First-principles data

- Zn$_2$SiO$_4$-II: rigid-ion Morse (force field) volume per atom 11.3 Å³ per atom [observed: Zn2SiO4 (R-3): volume = 12.42 Å³/atom (diffraction)]